First-principles data

As measured, NiTiO3 (R-3) at ambient pressure has an ordered moment of 2.25 μB (for Ni). ilmenite NiTiO3 in R-3 (at 4 GPa) was studied in DFT (PBEsol), where its mh* (harmonic average over directions) equals 1.579 m_e and its highest spin moment of any atom equals 1.475 μ_B.
Within AM05, trigonal Cd5HgSSe5 in P3m1, no. 156 is found to have a mh* (harmonic average over directions) of 0.160 m_e.